Computed values

HSE12+SOC run on Hf2Sn (I4/mcm), on the lattice of Hf2Ge finished: theoretical band gap = 0.00 eV
r2SCAN+D3(BJ)-ATM run on CsKLi2Sn2S4 (Cm) (remark: doubtful: it includes the strain energy of another functional's geometry) finished: energy of mixing from KLiSnS2 and CsLiSnS2 in the C2/m structure = 12.73 meV/atom
DD-r2SCANH run on Ag2WS4 (I-42m) finished: theoretical band gap = 2.44 eV
HSE03 run on VWGe (P-62m) finished: theoretical band gap = 0.00 eV
HSE06 run on MgZnTe2 (I-42d), +0.5% biaxial strain in the (110) plane finished: volume = 31.5 Å³ per atom
mBJ run on ZnGa2SnN4 (I-4) finished: mean electron effective mass = 0.19 electron masses
PET-OMAD-S+D3(BJ) (machine-learned potential) run on Cs2AuAs (Cmcm) (remark: doubtful: it relaxed to a cell whose proportions differ from the given one's by over 8%) finished: formation energy = -0.49 eV per atom
PBEsol+D3(BJ) run on AuLi (Pmma) (remark: doubtful) finished: density of states within about 0.4 eV of the Fermi level = 0.240 states/eV per atom
PBEsol run on BaK2HfSe3S (P1) finished: density = 4.309 g/cm³, mean distance to the nearest neighbour = 2.710 Å, lattice constant a = 6.330 Å, lattice constant b = 6.469 Å, lattice constant c = 7.686 Å, mean distance from the K site to its first shell of neighbours = 3.292 Å
MACE-MPA-0 (machine-learned potential) run on TiPdSn (P63/mmc) finished: formation energy = -0.55 eV per atom
MN12-L run on zincblende CoN, at 9 GPa finished: density of states within about 0.2 eV of the Fermi level = 0.740 states/eV per atom, mean Fermi velocity = 4.712 10⁵ m/s
r2SCAN+D3(BJ) run on Li2InGaTe4 (I-4) (remark: without LO-TO splitting) finished: highest zone-center phonon frequency = 341 cm⁻¹
r2SCAN run on RuB (P-6m2) finished: lattice constant a = 2.861 Å, lattice constant c = 2.846 Å, density = 9.211 g/cm³, mean distance to the nearest neighbour = 2.180 Å [expt.: a = 2.851, c = 2.855 Å (experimental value quoted from the source's ref. 10)]
vdW-DF3-opt1 run on ScNbO4 (F-43m), at the lattice parameters of AlNbO4 finished: theoretical smallest direct gap = 4.948 eV [expt.: unstrained ScNbO4 (monoclinic wolframite-type, P2/c): band gap = 4.8 eV (powder, UV-vis diffuse reflectance)]
WC run on Sr2Sn (Fm-3m) finished: theoretical smallest direct gap = 0.465 eV
HSE06 run on NaLiZnS2 (P3m1) finished: theoretical band gap = 3.12 eV [expt.: NaLiZnS2 (alloy, P-3m1): band gap = 3.41 eV (UV-Vis transmission)]